Computed values

We ran DFT (PBE) on Co6 Fe1 Pt7 in P4/mmm (pressure: 5 GPa) and found that its DOS near EF (about ±0.4 eV) is 1.114 states/eV per atom, its spin polarization P close to the Fermi level is -57.49 % and its largest local spin magnetic moment μ_spin is 2.944 μB. When Li2 S7 Sr1 Ta2 in I4/mmm is calculated with DFT-LDA (remark: doubtful: the average over energy may be far from the value at the Fermi level itself, and can even change the other way), the DOS near EF (about ±0.4 eV) is 0.175 states/eV per atom. We ran DFT (PBE) on AuAg9In2 in Cmmm (-1.6% uniaxial strain along [100]) and found that its DOS near EF (about ±0.4 eV) is 0.284 states/eV per atom. We ran PBE+rVV10L on Hg1 Mn1 S1 Se1 in R3m (using the CdMnSSe cell parameters) and found that its DOS near EF (about ±0.4 eV) is 0.498 states/eV per atom and its largest local spin magnetic moment μ_spin is 3.700 μB. We ran DFT (PBE) on Cu1 Pd1 Sn2 in P3m1 and found that its DOS near EF (about ±0.4 eV) is 0.390 states/eV per atom. We ran DFT-LDA on Re1 S2 Se6 W3 in Pm and found that its DOS near EF (about ±0.4 eV) is 0.226 states/eV per atom. When Ti3C2Si in P63/mmc is calculated with DFT (PBEsol), the DOS near EF (about ±0.4 eV) is 0.301 states/eV per atom, the Voigt–Reuss–Hill shear modulus is 150.6 GPa, the aggregate Young's modulus Y (VRH) is 360.0 GPa, the elastic stiffness coefficient c11 is 386.1 GPa, the elastic stiffness coefficient c12 is 94.58 GPa and the elastic stiffness coefficient c13 is 109.5 GPa. Experiment gives it a shear modulus of 143.8 GPa (polycrystal, 298 K, resonant ultrasound spectroscopy) and a Young's modulus of 339 GPa (polycrystal). When Sb6C5Se5 in Cm is calculated with r2SCAN meta-GGA, the DOS near EF (about ±0.4 eV) is 0.218 states/eV per atom. When Hf1 Nb1 O6 Pb2 in Fm-3m is calculated with AM05, the DOS near EF (about ±0.4 eV) is 0.386 states/eV per atom. When Mo1 Pt1 S4 in P-3m1 (+2% [0001] uniaxial strain, lateral dimensions fixed) is calculated with GFN1-xTB (tight binding), the DOS near EF (about ±0.4 eV) is 0.380 states/eV per atom. We ran LAK on Al3 As2 In3 N4 in P3m1 ((0001)-plane biaxial strain: +1.5%) and found that its DOS near EF (about ±0.4 eV) is 0.040 states/eV per atom. When Al3 C4 Zr2 in P6_3/mmc is calculated with r2SCAN meta-GGA, the DOS near EF (about ±0.4 eV) is 0.105 states/eV per atom.